DFT results

Calculations on orthorhombic iron orthovanadate (FeVO4) (Pnc2, orthorhombic) with r²SCAN+rVV10 (remark: not the ground state) yield a largest spin moment on one atom of 3.993 μB. Experiment gives FeVO4 (P-1) an ordered moment of 4.51 μB (for Fe, the largest of three sites, along the ellipse's major axis, at 2 K, by neutron diffraction).
Calculations on the (110) surface of PbHfO3 (C2/m) (14.9 Å film) with HSE06 hybrid DFT yield an electron affinity of 2.00 eV.
Calculations on monoclinic NbCa2N3 (C2/c, monoclinic) with HSE06 hybrid DFT yield a shortest distance between two atoms of 1.912 Å.
Calculations on trigonal In3Pd2 (P-3m1, trigonal) with r2SCAN meta-GGA yield a lattice constant a of 4.548 Å and a lattice constant c of 5.574 Å. In the lab, In3Pd2 (P-3m1) shows a = 4.535, c = 5.512 Å (D5_13).
Calculations on a (110) film of K2CuO2 (about 11 Å thick (on the ordered crystal's own axes), with Co for the outermost Cu) with HSE06 hybrid DFT yield an ionization energy of 4.89 eV.
With DFT (PBEsol), we obtain for PdAu2Al6 (Immm) (remark: without LO-TO splitting) a top optical phonon of 313 cm-1.
Calculations on trigonal Sn2Sc6O(0001) (P-3m1, trigonal) (thickness t = 5.1 Å) with HSE06 hybrid DFT (remark: doubtful: it includes the strain energy of another functional's geometry) yield a surface energy of 1.22 J/m2.
Calculations on an ultrathin sheet of rhombohedral niobium(IV) sulfide (NbS2) (R3m, rhombohedral) (1-layer) with r²SCAN+D3(BJ) yield a theoretical band gap of 0.00 eV. Measurements on bulk NbS2 (phase not stated) find a band gap of 0 eV (a metal, no gap).
Calculations on a neutral Nb vacancy (VNb) in cubic Nb3TaC4 (Pm-3m, cubic) (supercell size: 32 atoms, reference: pure elements) with LAK (remark: doubtful: it includes the strain energy of another functional's geometry) yield a defect formation energy of 3.71 eV.
Calculations on a Cu-for-Fe substitution (CuFe) (next to 8 Fe) in D03 Fe3Ge (1 of 24 replaced) with DFT (PBEsol) yield a substitution energy of 0.71 eV.
Calculations on tetragonal germanium carbide (GeC) (P42/mnm, tetragonal) with DFT (PBEsol) yield a hole mass (harmonic mean over directions) of 0.583 m_e, a shear modulus (Hill average) of 122.5 GPa, a Young's modulus (Hill average) of 297.0 GPa, an elastic constant C11 of 309.4 GPa, an elastic constant C12 of 104.2 GPa and an elastic constant C13 of 75.22 GPa.
Calculations on the (11-20) surface of TiPd2In (P63/mmc) (8.7 Å film) with BEEF-vdW yield a density of states within about 0.2 eV of the Fermi level of 0.810 states/eV per atom.
With r²SCAN+SOC, we obtain for monoclinic RhLaGe(110) (C2/m, monoclinic) (thickness t = 8.2 Å) a theoretical band gap of 0.00 eV.
With DFT (PBEsol), we obtain for monoclinic Ni3Sb2As2(010) (P21/c, monoclinic) (thickness t = 12.7 Å) a work function of 4.71 eV.
With DFT (PBEsol), we obtain for a neutral Cu-on-Mn antisite in MnCu2Al Heusler alloy (Fm-3m) (32-atom cell) a mean outward shift of the defect site's first shell of neighbours of -0.010 Å and a largest shift of a host atom of 0.010 Å.
With DFT (PBEsol), we obtain for triclinic Al2ZnSeTe3 (P1, triclinic) a lattice constant a of 5.870 Å, a lattice constant b of 5.873 Å, a lattice constant c of 7.070 Å, a density of 4.856 g/cm³, a mean distance to the nearest neighbour of 2.522 Å and a mean distance from Al to its 4 nearest neighbours of 2.580 Å.
With OFR2, we obtain for hexagonal MoSi2C3 (P63mc, hexagonal) a density of states within about 0.4 eV of the Fermi level of 0.309 states/eV per atom.
Calculations on neutral interstitial Zr (Zr_i) in tetragonal GaZrSc2N (P4/mmm, tetragonal) (supercell size: 30 atoms, reference: pure elements) with r2SCAN meta-GGA yield a defect formation energy of 4.28 eV.
With DFT (PBEsol), we obtain for a neutral Sc vacancy (VSc) (site 2 of 2) in rhombohedral ZrPbSc2O6 (R3, rhombohedral) (supercell size: 70 atoms, reference: pure elements) a defect formation energy of 10.08 eV.
With DD-RSH-CAM, we obtain for a neutral O vacancy (VO) (site 1 of 7) in triclinic CuGd2S2Te2O14 (P-1, triclinic) (42-atom host supercell) a theoretical gap between filled and empty levels of 6.462 eV, a net spin moment of the cell of 30 μB and a largest spin moment on one atom of 6.991 μB.
Calculations on tetragonal Ga2Mo2Ti (P4/mbm, tetragonal) with DFT (PBEsol) yield a bulk modulus of 192 GPa.
Calculations on F substituting for O in Ba2MgUO6 (Fm-3m) (1 in 18) with HSE06 hybrid DFT (remark: doubtful) yield a theoretical widest gap near the Fermi level of 1.570 eV.
With HSE06 hybrid DFT, we obtain for tetragonal AgErTe2 (P-421m, tetragonal) (remark: doubtful) a theoretical band gap of 1.49 eV.
With r2SCAN meta-GGA, we obtain for a neutral Cu vacancy (VCu) in tetragonal Cu2LaSb2S2O4 (I4/mmm, tetragonal) (supercell size: 44 atoms, reference: pure elements) (remark: doubtful: it includes the strain energy of another functional's geometry) a defect formation energy of 1.04 eV.